DFT results

trigonal TaSnSSe₃ in P3m1
functional: r2SCAN-L
remark: doubtful: it includes the strain energy of another functional's geometry
enthalpy of formation: -0.5 eV atom⁻¹

β-KrF2 in P42/mnm
functional: HSE06+BSE
E_B of the lowest-lying direct exciton: 4.346 eV
lowest bright exciton energy: 4.267 eV

NaLiAu2F8 in C2/m, +3.6% biaxial strain in the (001) plane
functional: r2SCAN meta-GGA
calculated VBM–CBM gap: 2.7 eV

trigonal WMo₃SSe₇ in P3m1, pressure: 6 GPa
functional: GFN1-xTB (tight binding)
min. optical phonon freq. at Γ (imag. as negative): 25.61 1/cm

monoclinic Pb₅Si₃ in Cm
functional: MS0
average DOS within approximately ±0.2 eV of the Fermi level: 0.143 states/eV per atom

cubic Ba₃ZnO in Pm3̄m
functional: SCAN
atomic volume: 32 A^3/atom

tetragonal Zr₂TiAu in P4/mmm, +1.6% isotropic strain within the (100) plane
functional: optB86b-vdW
atomic volume: 20 A^3/atom

Cd2SiTe4 in I-42m
functional: DFT (PBEsol)
remark: without LO-TO splitting
highest phonon wavenumber at q = 0 (without LO–TO splitting): 359 1/cm

ZrPdGe in P-6m2
functional: HSE06 hybrid DFT
remark: doubtful: it includes the strain energy of another functional's geometry
enthalpy of formation: -1.0 eV atom⁻¹

rhombohedral LaNi₂Si in R3̄m
functional: vdW-DF2
atomic volume: 19 A^3/atom
experiment: volume = 17.63 Å³/atom (293 K, diffraction)

L12 AgCu₃
functional: optB88-vdW
remark: doubtful
average DOS within approximately ±0.2 eV of the Fermi level: 0.339 states/eV per atom
mean carrier speed at the Fermi energy: 9.279 10⁵ m/s

monoclinic AlBiO₃ in C2/m, +2% isotropic strain within the (001) plane
functional: SevenNet-0 (machine-learned potential)
remark: without LO-TO splitting
highest phonon wavenumber at q = 0 (without LO–TO splitting): 602 1/cm